First-principles data

ZnAl2O4 spinel (Fd-3m) was studied in r2SCAN, where its incompressibility equals 206 GPa. As measured, ZnAl2O4 (Fd-3m) has a bulk modulus of 201.7 GPa (normal spinel, high-pressure powder X-ray diffraction). Li₂O₁₀Sr₄ (P2₁/c) was studied in r2SCAN, where its incompressibility equals 65 GPa. LiGe3P3 (P4/m) was studied in r2SCAN+rVV10, where its incompressibility equals 30 GPa. Ag₂O₄SiZn (Pc) was studied in r2SCAN, where its incompressibility equals 113 GPa.